## Y6Rh2Al5InGe4 [Amm2]
rev-vdW-DF2 results
average DOS within approximately ±0.4 eV of the Fermi level: 0.306 states/eV per atom

## orthorhombic Ni₂RhCr [F222, No. 22], ε_biax = +2.4% in the (001) plane, all other strains zero
GGA-PBEsol results
remark: doubtful: it relaxed to a cell whose proportions differ from the given one's by over 8%
average DOS within approximately ±0.4 eV of the Fermi level: 1.327 states/eV per atom
largest single-site spin moment (m_max): 1.622 Bohr magnetons
average in-plane stress (tensile positive): 11.21 GPa

## monoclinic NbHf₂TiO₈ [Cm, No. 8]
GGA-PBEsol results
remark: doubtful: the average over energy may be far from the value at the Fermi level itself, and can even change the other way
average DOS within approximately ±0.4 eV of the Fermi level: 0.591 states/eV per atom

## orthorhombic Pb₂Ta [Fddd, No. 70], +3% [010] uniaxial strain, lateral dimensions fixed
OFR2 results
average DOS within approximately ±0.4 eV of the Fermi level: 0.574 states/eV per atom

## V2MoS8 [Cmm2]
TASK results
average DOS within approximately ±0.4 eV of the Fermi level: 0.268 states/eV per atom

## orthorhombic MoTaO₅ [Pmma, No. 51]
r²SCAN results
average DOS within approximately ±0.4 eV of the Fermi level: 0.294 states/eV per atom

## orthorhombic Zr₂Si [Pnma, No. 62], (001) biaxial strain, ε = +2.4%
WC results
average DOS within approximately ±0.4 eV of the Fermi level: 0.953 states/eV per atom

## rhombohedral FeLaO₃ [R-3c, No. 167], parallel spins
WC results
average DOS within approximately ±0.4 eV of the Fermi level: 0.515 states/eV per atom
DOS spin polarization near EF: -60.36 %
largest single-site spin moment (m_max): 2.862 Bohr magnetons
expt.: FeLaO3 (orthorhombic perovskite, Pnma): ordered moment = 4.6 μB (for Fe)

## orthorhombic BAlPSb [Pmm2, No. 25]
WC results
average DOS within approximately ±0.4 eV of the Fermi level: 0.267 states/eV per atom

## monoclinic Ni₂Ge₂TeSe [P2₁, No. 4]
GGA-PBEsol results
average DOS within approximately ±0.4 eV of the Fermi level: 0.330 states/eV per atom

## Ir3Pd5 [C2/c]
GGA-PBEsol results
average DOS within approximately ±0.4 eV of the Fermi level: 1.447 states/eV per atom
energy difference ΔE with respect to the P4/mmm phase: 10.20 meV atom⁻¹

## Ru4Rh2NiAl7 [C2/m], at 6 GPa
GGA-PBEsol results
average DOS within approximately ±0.4 eV of the Fermi level: 0.320 states/eV per atom